{"compound": "La3Rh4Ge4", "space_group": "Immm", "system": "+1.5% biaxial strain in the (001) plane", "method": "r2SCAN", "average volume per atom [Å³ per atom]": 20.8}
{"compound": "Co7Ni", "space_group": "P-6m2", "method": "r2SCAN", "net spin moment [Bohr magnetons per atom]": 1.63}
{"compound": "Ag2HgSiO4", "space_group": "I-4", "method": "MACE-MPA-0 (machine-learned potential)", "frequency of the lowest Γ-point optical mode (negative values denote imaginary frequencies) [cm^-1]": 12.48}
{"compound": "ZnTaNbSb3", "space_group": "I212121", "method": "r2SCAN", "electronic density of states near the Fermi level (within about 0.4 eV) [states/eV per atom]": 0.372}
{"compound": "RbPbRhF6", "space_group": "F-43m", "system": "6 GPa", "method": "HSE06", "electron effective mass [mₑ]": 0.74}
{"compound": "Co4Ni5Pt", "space_group": "Amm2", "method": "CHGNet 0.3.0 (machine-learned potential)", "average volume per atom [Å³ per atom]": 11.3}
{"compound": "CrV2WN4", "space_group": "P3m1", "system": "ordering with P3m1 symmetry, 14% of pairs unlike", "method": "r2SCAN", "computed band gap [eV]": 0.00}
{"compound": "Ti3VRu2Si4", "space_group": "Amm2", "system": "+3% uniaxial strain along [010]", "method": "MACE-MPA-0 (machine-learned potential)", "remark": "doubtful: it relaxed to a cell whose proportions differ from the given one's by over 8%", "average volume per atom [Å³ per atom]": 14.4}
{"compound": "Na2SeO4", "space_group": "Cmcm", "system": "fixed Na2SO4 cell", "method": "revTPSS", "computed direct band gap [eV]": 4.008}
{"compound": "SrTlO6Cl", "space_group": "P312", "method": "PBEsol", "remark": "doubtful: two programs disagree under PBEsol", "directionally averaged hole effective mass (harmonic mean) [mₑ]": 5.195}
{"compound": "MgCd6Te7", "space_group": "R3m", "method": "vdW-DF2", "directionally averaged hole effective mass (harmonic mean) [mₑ]": 0.162}
{"compound": "infinite-layer LaNiO2", "system": "15 GPa", "method": "PBEsol+U", "electronic density of states near the Fermi level (within about 0.2 eV) [states/eV per atom]": 0.114, "spin polarization ratio near the Fermi energy [%]": 46.63, "highest spin moment of any atom [μB]": 0.930}
{"compound": "Nb2Mo2Cr6CoNi", "space_group": "P2/m", "method": "PBEsol", "electronic density of states near the Fermi level (within about 0.4 eV) [states/eV per atom]": 1.197}
{"compound": "bcc Sn", "space_group": "Im-3m", "system": "at 3 GPa", "expt.": "Sn (I41/amd) at ambient pressure: volume = 27.06 Å³/atom (298 K, diffraction)", "method": "vdW-DF2", "average volume per atom [Å³ per atom]": 31.0}
{"compound": "CoPd2", "space_group": "Immm", "system": "(001) biaxial strain, ε = +2.25%", "method": "LDA", "local orbital moment on the most magnetic species [μB]": 0.113, "strain-induced change in total energy [meV atom⁻¹]": 14.18, "average of the two in-plane principal stresses (tension taken as positive) [GPa]": 7.651}
{"compound": "LuPdAl", "space_group": "Pnma", "system": "uniaxially strained by +1.5% along [001]", "method": "PBEsol", "electronic density of states near the Fermi level (within about 0.4 eV) [states/eV per atom]": 0.476, "strain-induced change in total energy [meV atom⁻¹]": 1.088, "uniaxial stress (+ tensile, − compressive) [GPa]": 1.243}
{"compound": "Hf4SnC3", "space_group": "P63/mmc", "method": "PET-OMAD-S (machine-learned potential)", "average volume per atom [Å³ per atom]": 14.7}
{"compound": "Pd3Cu2", "space_group": "R-3m", "method": "SevenNet-l3i5 (machine-learned potential)", "remark": "without LO-TO splitting", "highest-frequency Γ mode without LO–TO splitting [cm^-1]": 221}
{"compound": "Ta2Nb3Te4", "space_group": "Cm", "method": "PBEsol", "electronic density of states near the Fermi level (within about 0.2 eV) [states/eV per atom]": 0.582}
{"compound": "SiPd2", "space_group": "I4/mmm", "method": "LDA+SOC", "electronic density of states near the Fermi level (within about 0.2 eV) [states/eV per atom]": 0.362}
{"compound": "TaCu4Al3", "space_group": "P4/mmm", "method": "r2SCAN", "unit cell dimension c [Å]": 12.70}
{"compound": "VW", "space_group": "Pm-3m", "method": "MACE-MPA-0 (machine-learned potential)", "elastic Debye temperature θ_D [K]": 324.1}
{"compound": "WPd2Pt", "space_group": "I4/mmm", "method": "SCAN", "remark": "doubtful: it includes the strain energy of another functional's geometry", "formation energy from the elements [eV atom⁻¹]": -0.13}
{"compound": "B2 RhFe", "space_group": "Pm-3m", "expt.": "ordered moment = 3.3 μB (for Fe, neutron diffraction)", "method": "r2SCAN", "elastic constant C44 [GPa]": 105.2, "highest spin moment of any atom [μB]": 3.379, "polycrystalline shear wave velocity [km s⁻¹]": 2.949, "elastic Debye temperature θ_D [K]": 414.1}
{"compound": "As2PTe3", "space_group": "Cm", "method": "rVV10", "remark": "doubtful: so small a gap may close between the k-points", "computed band gap [eV]": 0.03}
{"compound": "PdGeTe3", "space_group": "C2/m", "method": "SCAN", "remark": "doubtful: it includes the strain energy of another functional's geometry", "formation energy from the elements [eV atom⁻¹]": -0.17}
{"compound": "beta-TeO2", "space_group": "Pbca", "system": "(001) biaxial strain, ε = -3%", "method": "rev-vdW-DF2", "strain-induced change in total energy [meV atom⁻¹]": 7.426, "average of the two in-plane principal stresses (tension taken as positive) [GPa]": -2.538}
{"compound": "Hf2NbGa", "space_group": "Cmcm", "method": "HISS", "electronic density of states near the Fermi level (within about 0.2 eV) [states/eV per atom]": 0.595}
{"compound": "Pt3Cu4", "space_group": "R3m", "system": "-2% biaxial strain in the (0001) plane", "method": "r2SCAN", "lattice constant a [Å]": 2.639, "unit cell dimension c [Å]": 45.60, "density [g/cm3]": 15.21, "average nearest-neighbor distance ⟨d_NN⟩ [Å]": 2.583, "shortest Pt–X distance (X in the first shell) [Å]": 2.639, "first-shell Pt bond distance (max.) [Å]": 2.944}
{"compound": "HfWO5", "space_group": "Pm", "method": "WC", "remark": "doubtful: it includes the strain energy of another functional's geometry", "formation energy from the elements [eV atom⁻¹]": -2.71}
{"compound": "AgInSe2", "space_group": "P4/mmm", "expt.": "AgInSe2 (I-42d): volume = 27.27 Å³/atom (diffraction)", "method": "r2SCAN", "average volume per atom [Å³ per atom]": 22.4}
{"compound": "V2Hf2S5Se3", "space_group": "Pm", "method": "LDA", "electronic density of states near the Fermi level (within about 0.4 eV) [states/eV per atom]": 0.533, "spin polarization ratio near the Fermi energy [%]": 61.15, "highest spin moment of any atom [μB]": 1.133}